First-principles data

- tetragonal NbAu3 (space group P4/nmm): DFT-PBEsol cell volume per atom 17 Å^3/atom
- trigonal Sn4ZrS9Te (space group P3m1): DFT (LDA) cell volume per atom 22 Å^3/atom
- orthorhombic MgMoRh2 (space group Cmmm): DFT-PBEsol cell volume per atom 15 Å^3/atom
- NaICl2 (space group C2/c): rMS-RPBEl (remark: doubtful) reciprocal of the direction-averaged inverse hole effective mass 2.119 m_e
- HfZr2S6 (space group C2/m): DFT-PBEsol compression modulus 49 GPa
- tetragonal CeNI (space group P4/nmm): LDA+SOC cell volume per atom 23 Å^3/atom
- TaMoSi2As2 (space group P4mm): r2SCAN+SOC formation energy from the elements -0.4 eV atom⁻¹
- GaAlAsBi (space group R3m): PET-OMat-S (machine-learned potential) cell volume per atom 28 Å^3/atom
- tetragonal Cs3ScF6 (space group I4/m): PET-MAD-S 1.6 (machine-learned potential) Hill-averaged shear modulus GH 6.83 GPa, polycrystalline Young's modulus (Hill) 19.18 GPa, c11 43.94 GPa, c12 26.70 GPa, c13 22.80 GPa, c33 73.66 GPa
- NbPt (space group Pmma), +5.4% shear strain between [010] and [001]: rSCAN calculated bandgap energy 0.0 eV; vs experimental value: unstrained NbPt (phase not stated): band gap 0 eV (a metal, no gap)
- monoclinic LuScIn4S8 (space group C2/m): PET-MAD-S 1.6 (machine-learned potential) compression modulus 59 GPa
- trigonal BaSrCa2O2Te2 (space group P3m1): DFT-r2SCAN formation energy from the elements -2.3 eV atom⁻¹
- LiRuBr6 (space group R-3): DFT-HSE06 (remark: not the ground state; without LO-TO splitting) maximum zone-center phonon frequency (no LO-TO splitting) 232 cm⁻¹
- hexagonal CuCNS (space group P63mc): optPBE-vdW cell volume per atom 18 Å^3/atom; vs experimental value: CuCNS (Pbca): volume 16.53 Å³/atom (diffraction)
- L10 AuCu, uniaxial strain ∥ [100]: -2%: DFT-r2SCAN calculated bandgap energy 0.0 eV
- monoclinic Te5Se3O16 (space group Pm): HSE06+D3(BJ) (remark: doubtful: the cell isn't fully relaxed) formation energy from the elements -0.8 eV atom⁻¹
- KNaAg2Se2 (space group P-3m1): DFT-r2SCAN cell volume per atom 25 Å^3/atom
- orthorhombic Pd6CuAu2Zn3 (space group Cmmm), external pressure of 20 GPa: DFT-HSE06 lowest optical phonon frequency at Γ (imaginary shown as negative) 87.71 cm⁻¹
- rhombohedral TiSiCSn (space group R3m): MS2 (remark: doubtful: it includes the strain energy of another functional's geometry) formation energy from the elements 0.6 eV atom⁻¹
- Mg4Hg2Te5S (space group P1): PET-OMAD-S (machine-learned potential) cell volume per atom 32 Å^3/atom
- monoclinic RbClF2 (space group C2/m): DFT-r2SCAN (remark: doubtful) reciprocal of the direction-averaged inverse hole effective mass 5.890 m_e
- linzhiite (FeSi2), -2.4% (001) biaxial strain: DFT (LDA) DOS near EF (about ±0.2 eV) 0.360 states/eV per atom, Fermi velocity averaged over the Fermi surface 2.816 10⁵ m/s, elastic strain energy 19.36 meV/atom, avg. in-plane stress (+ = tension) -11.14 GPa
- trigonal TiZrPtSe6 (space group P312): optB88-vdW formation energy from the elements -0.9 eV atom⁻¹
- scheelite-type ScVO4 (space group I41/a), -1.5% (001) biaxial strain: DFT-HSE06 calculated bandgap energy 4.0 eV; vs experimental value: unstrained ScVO4 (I41/amd): optical gap 3.49 eV (77 K, lowest band of the luminescence excitation spectrum)